{"formula": "Hf4 Mo3", "sg": "C2/m, No. 12", "xc": "r2SCAN", "volume [Å³/atom]": 18.8}
{"formula": "hexagonal Laves phase TaV2", "xc": "PBEsol", "volume [Å³/atom]": 14.6, "experimental value": "TaV2 (Fd-3m): volume = 15.29 Å³/atom (diffraction)"}
{"formula": "As1 Sb3", "sg": "R-3m, No. 166", "xc": "SCAN", "volume [Å³/atom]": 28.5}
{"formula": "Ca2 In1 Pd1 Pt1", "sg": "C2, No. 5", "xc": "HSE06", "volume [Å³/atom]": 23.1}
{"formula": "In1 Pt1 Rh2", "sg": "I4/mmm, No. 139", "xc": "PET-OMAD-S (machine-learned potential)", "volume [Å³/atom]": 15.1}
{"formula": "Cu1 Ge2 O7 Sr2", "sg": "P-42_1m, No. 113", "xc": "PBEsol", "volume [Å³/atom]": 14.8}
{"formula": "Cu5 Ni3", "sg": "Fmmm, No. 69", "xc": "PBEsol", "volume [Å³/atom]": 10.9}
{"formula": "TiMo2Ga2", "sg": "P4/mbm", "xc": "r2SCAN", "volume [Å³/atom]": 15.3}
{"formula": "C1 Ge4 Si9", "sg": "Cm, No. 8", "xc": "HSE06", "volume [Å³/atom]": 19.1}
{"formula": "O7 S1 Sn4", "sg": "R3, No. 146", "xc": "SevenNet-0 (machine-learned potential)", "volume [Å³/atom]": 12.5}
{"formula": "O4 Ti1 V1", "sg": "Pmc2_1, No. 26", "xc": "PBEsol", "volume [Å³/atom]": 16.0}
{"formula": "Mo1 Pt4 W1", "sg": "P4/mmm, No. 123", "xc": "r2SCAN", "volume [Å³/atom]": 15.3}
{"formula": "Cu1 Fe2 Hf2", "sg": "C2/c, No. 15", "xc": "PBEsol", "volume [Å³/atom]": 14.7}
{"formula": "Al2 Mg3 O8 Si1", "sg": "Cm, No. 8", "xc": "HSE06", "volume [Å³/atom]": 9.9}
{"formula": "Al5 Cr3 V1", "sg": "Imm2, No. 44", "xc": "r2SCAN", "remark": "doubtful", "volume [Å³/atom]": 14.8}
{"formula": "Co1 Fe1 Ni2", "sg": "P-3m1, No. 164", "xc": "r2SCAN", "volume [Å³/atom]": 10.9}